DFT results

With GFN1-xTB (tight binding), we obtain for fluorite-type CoSi2 (Fm-3m) (+1.2% uniaxial strain along [111]) a total energy per atom referenced to zero strain of 0.876 meV/atom and a uniaxial tensile stress (negative in compression) of 1.665 GPa.

As measured, CsI (Pm-3m) has a volume of 47.62 Å³/atom (diffraction). With PET-OMat-S (machine-learned potential), we obtain for CsCl-type CsI (Pm-3m) a mean atomic volume of 51 Å³ per atom.

With MACE-MPA-0 (machine-learned potential), we obtain for AgInSn (I4mm) an E_f of 0.0 eV per atom.

Calculations on AlBGa2P4 (Cm) with DFT (r2SCAN) yield a mass density of 3.481 g/cc, a ⟨dNN⟩ of 2.173 Å, an a-axis lattice constant of 12.24 Å, a b lattice parameter of 3.683 Å, a c-axis lattice parameter of 6.463 Å and a conventional unit-cell parameter β of 99.48 °.

With DFT (PBEsol), we obtain for Ba2ZrSnO6 (Fm-3m) a mass density of 6.742 g/cc, a ⟨dNN⟩ of 2.244 Å, an a-axis lattice constant of 8.301 Å and a mean bond length between the Ba site and its 3 nearest neighbours of 2.935 Å.

With DFT (PBEsol), we obtain for Au3Mn2Ni3 (P-4m2) a highest spin moment of any atom of 3.838 μB.

Experimentally, unstrained HgSe (F-43m) has a highest zone-centre phonon of 133 cm⁻¹ (90 K, Raman scattering). Calculations on zincblende HgSe (under biaxial strain of +2.4% in the (111) plane) with DFT (r2SCAN) (remark: without LO-TO splitting) yield a maximum zone-center phonon frequency (no LO-TO splitting) of 111 cm⁻¹.

Calculations on ordered Ge0.375Si0.625 (P3m1) (-1.5% biaxial strain in (0001), no Poisson relaxation) with GFN1-xTB (tight binding) yield a frequency of the lowest Γ-point optical mode (negative values denote imaginary frequencies) of 51.50 cm⁻¹.

As measured, SiC (alpha, wurtzite, P63mc) has an electron mass of 0.6 m_e (300 K). With r2SCAN+rVV10, we obtain for 39R-SiC (R3m) an electron effective mass m* of 0.47 m₀.

With PET-OMat-S (machine-learned potential), we obtain for O5TiW (Pmn2_1) (under biaxial strain of +0.8% in the (001) plane) a mean atomic volume of 14 Å³ per atom.

With DFT (PBEsol), we obtain for MoN5Ti4 (C2/m) (under biaxial strain of -3% in the (001) plane) a mean atomic volume of 9 Å³ per atom.

Calculations on Ni6TaW (P-6m2) (under biaxial strain of -2.4% in the (0001) plane) with DFT (r2SCAN) yield a strain component in the direction normal to (0001) of 1.684 %.

With DFT (PBEsol), we obtain for AlLi2O4V (P2/m) a magnetic moment per atom of 0.2 Bohr magnetons per atom.

Calculations on Nd2O2Sb (I4/mmm) (under biaxial strain of -1% in the (110) plane) with DFT (PBE) yield a magnetic moment per atom of 1.2 Bohr magnetons per atom.

With mBJ, we obtain for O8Si3Zr (C2) (+4.5% [010]/[100] shear strain) a calculated bandgap energy of 6.8 eV.

With MACE-MPA-0 (machine-learned potential), we obtain for MnS (Cmc2_1) (+1.5% [100]/[010] shear strain) (remark: doubtful) a total energy per atom referenced to zero strain of 0.131 meV/atom and a tangential stress of 0.118 GPa.

With hybrid DFT (HSE06), we obtain for SnGeO2 (Cmc21) a calculated minimum direct band gap of 2.895 eV.

With DFT (PBE), we obtain for HfMoN2 (P-6m2) a DOS within ~0.2 eV of EF of 0.428 states/eV per atom and a Fermi-surface average of vF of 4.475 10⁵ m/s.

Experiment gives unstrained Fe5Si3 (D8_8 (Mn5Si3 type), P63/mcm) an ordered moment of 1.55 μB (for Fe, 0 K, 6g site). With DFT (PBE), we obtain for Fe5Si3 (P6_3/mcm) (+2% biaxial strain in (0001), no Poisson relaxation) a DOS within ~0.4 eV of EF of 0.873 states/eV per atom, a spin polarisation of the electronic states near the Fermi level of -54.54 %, a highest spin moment of any atom of 1.972 μB, a total energy per atom referenced to zero strain of 12.32 meV/atom and a mean in-plane stress σ∥ (positive = tensile) of 8.304 GPa.

Calculations on tetragonal FeTe (P4/nmm) with DFT-LDA yield an E_f of 0.0 eV per atom.

As measured, unstrained Al2O3 (R-3c) has a volume of 8.50 Å³/atom (diffraction). Calculations on Al2O3 (R3m) (+0.8% [0001] uniaxial strain) with PET-MAD-S 1.6+D3(BJ) (machine-learned potential) yield a mean atomic volume of 9 Å³ per atom.

With PBE+U, we obtain for Sr3VO4F (I4/mcm) an a-axis lattice constant of 6.837 Å and a c-axis lattice parameter of 11.82 Å.

With DFT (PBEsol), we obtain for AlN4Sc2Y (I-4m2) (under biaxial strain of -1.5% in the (001) plane) (remark: doubtful: the gap is so narrow that the bands may be inverted) a hole effective mass mh* harmonically averaged over directions of 0.264 m₀.

With DFT (PBEsol), we obtain for Al2NiRu (P4/mmm) (remark: doubtful: it includes the strain energy of another functional's geometry) an E_f of -0.7 eV per atom.